Calculated properties

## CaAs (P-62m)
HSE06 results
calculated band-gap energy: 0.38 eV

## Hf3Ti2In3 (Immm), applied [001]–[100] shear of +2.4%
HSEsol+SOC results
calculated band-gap energy: 0.00 eV

## AgSe2O5 (C2/c)
optPBE-vdW results
calculated band-gap energy: 0.00 eV

## C6H3F5O3Se (P-1)
DD-r2SCANH results
calculated band-gap energy: 6.68 eV

## MnMo3Ga4 (P4/mmm)
AM05 results
remark: not the ground state
calculated band-gap energy: 0.00 eV

## P2OS2 (C2/m)
r2SCAN+D4 results
calculated band-gap energy: 1.46 eV

## RhSi4O10 (P4/ncc)
LDA+U results
calculated band-gap energy: 0.45 eV

## Ca2Pt2GaSn3 (Cm)
PBEsol results
calculated band-gap energy: 0.00 eV

## ZrTiSSe3 (Pm), +1% uniaxial strain along [001]
r2SCAN+rVV10 results
remark: doubtful: the gap is so narrow that the bands may be crossed or inverted
calculated band-gap energy: 0.08 eV

## Hf2ZrVN4 (Pmmm)
HISS results
calculated band-gap energy: 0.00 eV

## LaAuSbBi (Pmm2), -3% uniaxial strain along [001], other dimensions held
vdW-DF-C09 results
calculated band-gap energy: 0.00 eV

## SrCuSeF (P4/nmm), constrained to the SrCuSF lattice
GW (G0W0 from r2SCAN) results
calculated band-gap energy: 2.88 eV
measured: SrCuSeF (P4/nmm): optical gap 2.8 eV (at an unstated temperature, by optical transmission, on a film)

## 3R-calcium disilicide (R-3m)
HSE06 results
calculated band-gap energy: 0.00 eV
measured: band gap 0 eV (3-layer polytype, metallic, no gap)

## CdZn3O4 (P-4m2)
HSE06 results
calculated band-gap energy: 1.82 eV
measured: CdZn3O4 (alloy, P63mc): band gap 2.46 eV (film, near-band-edge luminescence)

## TiAlBr6 (R-3)
PBEsol results
calculated band-gap energy: 0.00 eV

## Hg2CdSeTe2 (P3m1)
PBE0 results
calculated band-gap energy: 0.70 eV